According to mBJ, orthorhombic perovskite MgTiO3 in Pnma has a calculated VBM–CBM gap of 3.46 eV. In the lab, MgTiO3 (R-3) shows a band gap of 3.7 eV (298 K).
According to DFT (PBE), KLiHI in No. 99 (-1.5% (100) biaxial strain) (remark: doubtful) has an orientationally averaged effective hole mass (harmonic average) of 0.668 m₀.
According to MACE-MPA-0 (machine-learned potential), Sc2YGa3N6 in No. 6 has an E_f of -0.91 eV per atom.
According to DFT (PBEsol), elemental tin (Sn) in No. 194 has a bulk modulus B0 of 42 GPa. In the lab, Sn (I41/amd) shows a bulk modulus of 53 GPa.
At the r2SCAN meta-GGA level, galena (lead sulphide) in No. 225 shows an average volume per atom of 26.7 Å³ per atom. Measurements on PbS (Fm-3m) find a volume of 26.15 Å³/atom (diffraction).
According to r2SCAN meta-GGA, PtCo3Ge2Si2 in No. 6 (pressurized to 12 GPa) has an average volume per atom of 12.3 Å³ per atom.
According to DFT (PBEsol), LiBeAs in No. 129 (+0.75% (110) biaxial strain) has a calculated VBM–CBM gap of 0.97 eV.
According to DFT (PBEsol), YAlN2 in R-3m has a calculated VBM–CBM gap of 0.57 eV.
At the MACE-MPA-0+D3(BJ) (machine-learned potential) level, MgHg2PbS4 in No. 156 (remark: without LO-TO splitting) shows a highest optical phonon frequency at Γ of 319 cm-1.
According to DFT (PBE), Fe2Co2PdNi3 in No. 25 (+2% (001) biaxial strain) has a D(E) averaged from about 0.2 eV below to about 0.2 eV above EF of 0.732 states/eV per atom, a spin polarisation near the Fermi level of -58.96 % and a maximum atom-resolved spin moment of 2.956 μB.
According to DFT-LDA, LiBS2 in P3m1 has an average volume per atom of 14.3 Å³ per atom.
According to DFT (PBEsol), Ti2N2O in No. 36 (uniaxial strain ∥ [100]: +1%) has a maximum distance from O to its first-shell neighbors of 1.815 Å and a mean transverse normal strain of -0.440 %.
At the PET-OMat-S (machine-learned potential) level, hcp thulium (uniaxial strain ∥ [11-20]: -3%) shows an average volume per atom of 30.0 Å³ per atom. Experiment gives unstrained Tm (P63/mmc) a volume of 30.27 Å³/atom (diffraction).
According to vdW-DF2, VPtTe4 in No. 12 (remark: doubtful: it includes the strain energy of another functional's geometry) has an E_f of -0.05 eV per atom.
At the DFT (PBE) level, body-centered cubic elemental lead (remark: doubtful: the cell is unstable against strain in DFT) shows a single-crystal elastic constant C11 of 23.15 GPa, a single-crystal elastic constant C12 of 45.09 GPa and a single-crystal elastic constant C44 of 14.55 GPa.
At the MACE-MPA-0 (machine-learned potential) level, HfZrNb2Se8 in No. 10 shows an E_f of -0.73 eV per atom.
At the DFT (PBEsol) level, CuH2N in No. 82 (pressurized to 2 GPa) shows a me* of 1.37 m₀.
At the DFT (PBE) level, Ti3VO8 in Immm (-1% uniaxial strain along [010]) shows a calculated VBM–CBM gap of 0.00 eV.
At the DFT (PBE) level, Ba2AgAuP2 in No. 187 shows an E_f of -0.82 eV per atom.
At the DFT (PBEsol) level, a nanosheet of WSeTe shows a CBM depth below vacuum of 3.44 eV.
According to DFT (PBE), tritin tetranitride (Sn3N4) in No. 159 has a calculated VBM–CBM gap of 0.15 eV. In experiments on Sn3N4 (Fd-3m), the band gap is 1.6 eV (powder, soft X-ray absorption and emission spectroscopy).
According to WC, Ca2ZrTiO6 in No. 38 (remark: doubtful: it relaxed to a cell whose proportions differ from the given one's by over 8%) has an average volume per atom of 12.9 Å³ per atom.
According to DFT (PBE), cubic antiperovskite Ca3NSb (remark: doubtful: the gap is so narrow that the bands may be inverted) has a me* of 0.12 m₀.
According to HSE06 hybrid DFT, HgZnS2 in No. 156 (constrained to the HgZnSe2 lattice) has a calculated lowest direct band-gap energy E_dir of 0.686 eV.
At the DFT (PBE) level, TaNbO5 in No. 11 (+2.25% [100]/[010] shear strain) shows a me* of 0.58 m₀.
According to WC, Ca3In in No. 225 (+2% (001) biaxial strain) has a D(E) averaged from about 0.2 eV below to about 0.2 eV above EF of 0.670 states/eV per atom, an average Fermi velocity of 4.168 10⁵ m/s, an elastic strain energy of 2.465 meV per atom and a mean biaxial stress (tension positive) of 0.653 GPa.
At the DFT (PBE) level, MgZn3O4 in No. 215 (+3% [001] uniaxial strain, lateral dimensions fixed) shows an elastic strain energy of 4.945 meV per atom and a uniaxial stress σ (positive in tension) of 4.522 GPa.
At the DFT (PBEsol) level, ZrCuGa2 in No. 129 shows a D(E) averaged from about 0.2 eV below to about 0.2 eV above EF of 0.371 states/eV per atom.
At the HSE06 hybrid DFT level, InGaSe2 in No. 160 (pressurized to 6 GPa) shows a calculated VBM–CBM gap of 1.20 eV.
At the r²SCAN+D3(BJ) level, BaPbF4 in No. 129 shows a me* of 0.60 m₀.
At the DFT (PBE) level, CaGa5 in F-43m (at 1 GPa) shows an electronic density of states at the Fermi level N(EF) of 0.596 states/eV per atom.
According to PW91, Fe3Co2Ni7 in No. 115 has a D(E) averaged from about 0.4 eV below to about 0.4 eV above EF of 0.736 states/eV per atom, a spin polarisation near the Fermi level of -53.96 % and a maximum atom-resolved spin moment of 2.859 μB.